chalcopyrite ZnGeP2 (space group I-42d), -0.5% biaxial strain in the (110) plane by HSEsol+SOC → theoretical band gap Eg 1.78 eV; vs measured: unstrained ZnGeP2 (I-42d): band gap = 2.0 eV (single crystal, absorption edge and electroreflectance)
Ca2Rh3 (space group Immm, #71) by HSE06 hybrid DFT → theoretical band gap Eg 0.00 eV
In6PAs4Sb (space group P3m1, #156) by HISS → theoretical band gap Eg 0.36 eV
V3Ta2NbC6 (space group P-3m1, #164) by HSE12+SOC → theoretical band gap Eg 0.00 eV